Simulation summary

DFT-PBEsol gives the (10-10) surface of wurtzite CdTe (space group P63mc) (4.0 Å film) an electron affinity χ of 3.58 eV. In the lab, CdTe (cubic, F-43m) shows an electron affinity of 4.4 eV.
DFT-PBE predicts that a neutral interstitial H atom (H_i) in zirconium tantalum carbide (ZrTaC2) (space group R-3m, no. 166) (28 atoms/cell) has a D(E) averaged from about 0.4 eV below to about 0.4 eV above E_F of 0.270 states/eV per atom.
DFT-PBEsol predicts that the (100) surface of titanium gallium antimonide (TiGaSb) (space group Fdd2, no. 43) (7.9 Å thick film) has a mean nearest-neighbor separation of 2.670 angstrom, a vertical distance between the film's topmost and bottommost nuclei of 6.965 angstrom and a separation of the closest pair of atoms of 2.614 angstrom.
hybrid DFT (HSE06) predicts that a two-dimensional (2D) nanosheet of hafnium zirconium selenide (HfZrSe4) has an electron affinity χ of 4.92 eV.
DFT-PBEsol predicts that the SiGe3(010) surface (space group Imm2, no. 44) (slab thickness 13.1 Å, H-passivated) has a VBM depth below vacuum of 4.27 eV.
rev-vdW-DF2 predicts that a two-dimensional (2D) nanosheet of indium gallium sulfide (InGaS2) (space group R3m, no. 160) (3-layer) has an effective mass of electrons of 0.21 m_e.
r2SCAN+rVV10 predicts that S substituting for Se (S_Se) (site 2 of 4) in niobium tungsten selenide (NbW3Se8) (space group P-6m2, no. 187) (1 of 24 replaced) has a D(E) averaged from about 0.4 eV below to about 0.4 eV above E_F of 0.226 states/eV per atom.
DFT-PBEsol predicts that a neutral Ag antisite on the Sn site (Ag_Sn) (site 1 of 2) in Ag-Cu-Ni-Sn compound AgCu3Ni2Sn2 (space group Pm, no. 6) (32 atoms per supercell, pure elements as reference) has an E_form of 0.58 eV.
vdW-DF gives the Pt2GeSi(100) surface (space group Pmma, no. 51) (4.9 Å thick film) a D(E) averaged from about 0.2 eV below to about 0.2 eV above E_F of 0.156 states/eV per atom.
PBEsol+D3 predicts that a neutral Se antisite on the Te site (Se_Te) in Mg3Cd3S3Te2Se (space group P31m, no. 157) (36 atoms/cell) has a calculated width of the largest electronic gap close to E_F of 0.932 eV and a calculated E_LUMO − E_HOMO of 0.932 eV.
DFT-PBE predicts that the (100) surface of LaPd2Ge2 (space group I4/mmm) (4.3 Å film) has a work function of 3.75 eV.
PBE+D3(BJ) predicts that the (0001) surface of β-Si3N4 (space group P63/m) (7.3 Å film) has an electron affinity χ of 3.93 eV. Measurements on Si3N4 (amorphous) find an electron affinity of 2 eV.
PET-OMat-S (machine-learned potential) predicts that the (111) surface of Sc-Al compound Sc3Al (space group Pm-3m, no. 221) (5.1 Å thick film) has a surface energy γ of 1.15 J/m2.
DFT-PBEsol gives a (001) surface slab of Ta2NbGe4Si2 (thickness t ≈ 13 Å (ordered-cell indices), V substitution at the outermost Ge sites) a mean nearest-neighbor separation of 2.587 angstrom, a height difference Δz between the highest and lowest atoms of 11.25 angstrom and a distance from a substituted site to the nearest host atom in the film of 2.561 angstrom.
PET-OMat-S (machine-learned potential) predicts that the tetragonal diplatinum silicide(100) surface (4.0 Å thick film) has a surface energy γ of 1.47 J/m2.
r2SCAN+D3(BJ)-ATM gives cubic perovskite yttrium orthoaluminate a volume per atom of 9.9 Å3/atom. In the lab, YAlO3 (P63/mmc) shows a volume of 12.34 Å³/atom (diffraction).